DFT results

crystal & space group & case & functional & remark & result & lab value \\
\hline
X2-Y$_2$SiO$_5$ & C2/c & biaxially strained by +2% in the (001) plane & SevenNet-l3i5 (machine-learned potential) & - & volume per atom 14 Å³ per atom & unstrained Y2SiO5 (C2/c): volume = 13.32 Å³/atom (diffraction) \\
NiCoFe$_2$Ti & P4mm & - & DFT-PBEsol & - & net magnetization 1.5 μ_B/atom & - \\
NiRbCsI$_5$ & Imm2 & - & DFT-PBEsol & - & net magnetization 0.1 μ_B/atom & - \\
Ga$_2$Cu$_2$La & P4/nmm & - & DFT-r2SCAN & - & bulk elastic modulus 93 GPa & - \\
Ru$_3$CoW & Cm & uniaxial strain ε = +1% along [001] & DFT-r2SCAN & - & DOS near E$_F$ (about ±0.2 eV) 0.940 states/eV per atom; strain energy per atom 1.225 meV/atom; uniaxial normal stress (compression negative) 3.049 GPa & - \\
CdSiP$_2$ chalcopyrite & - & biaxially strained by -1.5% in the (001) plane & TASK & - & reciprocal of the direction-averaged inverse hole effective mass 0.342 m_0 & unstrained CdSiP2 (chalcopyrite, I-42d): hole mass = 0.7 m_e \\
RaHg2P2 & P-3m1 & - & TM & - & heat of formation -0.3 eV atom⁻¹ & - \\
Zn$_2$Pt$_3$Fe & P4/mmm & - & DFT-PBEsol & - & lowest Γ-point phonon frequency excluding acoustic modes (imaginary reported as negative) 80.88 cm-1 & - \\
TaYO$_4$ & P$\bar{4}$m2 & - & GLLB-SC & - & calculated direct band gap 5.035 eV & TaYO4 (C2/c): band gap = 5.0 eV (transmittance) \\
Y6WO12 & R-3 & - & DFT-PBEsol & - & volume per atom 13 Å³ per atom & volume = 13.45 Å³/atom (diffraction) \\
Pt$_5$NiCr$_2$ & I4/mmm & - & DFT-PBEsol & - & heat of formation -0.2 eV atom⁻¹ & - \\
AsInPbCl$_6$ & P312 & in the ScInPbCl$_6$ lattice & DFT-PBEsol & - & reciprocal of the direction-averaged inverse hole effective mass 0.524 m_0 & - \\
ordered TiS$_{1.5}$Te$_{0.5}$ & P3m1 & external pressure of 2 GPa & rVV10 & - & volume per atom 21 Å³ per atom & - \\
Ge$_2$SnSiO$_8$ & Pmmm & - & MACE-MPA-0+D3(BJ) (machine-learned potential) & without LO-TO splitting & highest-frequency Γ mode without LO–TO splitting 852 cm-1 & - \\
Rh$_4$Zr$_4$SbAs$_3$ & P$\bar{4}$3m & uniaxial strain ε = -0.75% along [001] & DFT-r2SCAN & - & volume per atom 19 Å³ per atom & - \\
NiLaO$_6$I & P312 & - & DFT-HSE06 & - & Voigt–Reuss–Hill shear modulus 55.62 GPa; aggregate Young's modulus Y (VRH) 146.7 GPa; elastic modulus C$_{11}$ 225.9 GPa; elastic modulus C$_{12}$ 111.8 GPa; elastic modulus C$_{13}$ 91.25 GPa; elastic modulus C$_{33}$ 184.0 GPa & - \\
Hg$_2$U & P6/mmm & - & PET-OMat-S (machine-learned potential) & - & lowest Γ-point phonon frequency excluding acoustic modes (imaginary reported as negative) 44.93 cm-1 & - \\
SnSe & P2$_1$/m & - & SOGGA & - & reciprocal of the direction-averaged inverse hole effective mass 0.162 m_0 & SnSe (orthorhombic, Pnma): hole mass = 0.15 m_e (density-of-states) \\
MoNbS4 & Amm2 & - & DFT-r2SCAN & doubtful: it includes the strain energy of another functional's geometry & E − E(Pmmn ordering) 7.403 meV/atom & - \\
TaTiGe & P4/nmm & - & DFT (LDA) & doubtful: it includes the strain energy of another functional's geometry & heat of formation -0.5 eV atom⁻¹ & - \\
AsOF & Cc & external pressure of 8 GPa & HSE06+D3 & - & effective mass of electrons 0.84 m_0 & - \\
ZnAuLa & Pnma & - & DFT-PBEsol & - & bulk elastic modulus 80 GPa & - \\
Al$_2$Ga$_4$InN$_7$ & R3m & - & DFT-PBEsol & doubtful & effective mass of electrons 0.19 m_0 & - \\
Fe9Ge & C2/m & - & MACE-MPA-0 (machine-learned potential) & - & Voigt–Reuss–Hill shear modulus 89.77 GPa; aggregate Young's modulus Y (VRH) 233.7 GPa; polycrystalline Poisson's ratio ν (Hill average) 0.301; polycrystalline longitudinal sound velocity 6.294 km s⁻¹; v$_t$ (polycrystal) 3.356 km s⁻¹; Debye temperature derived from elastic moduli 487.8 K & - \\
UCu2P2O10 & C2/m & +3% biaxial strain in the (010) plane & BEEF-vdW & - & net magnetization 0.0 μ_B/atom & - \\
Ni$_6$PtCoSi$_8$ & Pm & - & PET-OMat-S (machine-learned potential) & - & volume per atom 13 Å³ per atom & - \\
MnCl3 & R-3 & - & TPSS & - & net magnetization 1.0 μ_B/atom & - \\
Ga$_4$CoMn$_3$ & P4/mmm & - & DFT-r2SCAN & - & net magnetization 1.0 μ_B/atom & - \\
In$_3$Mn$_2$Y$_3$ & P$\bar{6}$2m & - & DFT-PBEsol & - & DOS near E$_F$ (about ±0.2 eV) 1.106 states/eV per atom; degree of spin polarisation around E$_F$ -31.54 %; max. atomic spin moment m$_s$ 3.249 μB & - \\
Fe$_3$Se$_4$ & P6$_3$/m & - & DFT-r2SCAN & - & DOS near E$_F$ (about ±0.4 eV) 0.766 states/eV per atom; degree of spin polarisation around E$_F$ -29.57 %; max. atomic spin moment m$_s$ 2.358 μB & Fe3Se4 (monoclinic Cr3S4 type, C2/m): ordered moment = 2.89 μB (powder, for Fe, 4.2 K, neutron diffraction) \\
Ag$_5$K$_7$Sb$_4$O$_{16}$ & P2 & - & DFT-PBEsol & doubtful & reciprocal of the direction-averaged inverse hole effective mass 2.094 m_0 & - \\
CoBa$_2$PO$_6$ & Fm$\bar{3}$m & ↑↓↑↓ spin stacking of (001) planes & TASK & - & max. atomic spin moment m$_s$ 2.963 μB & - \\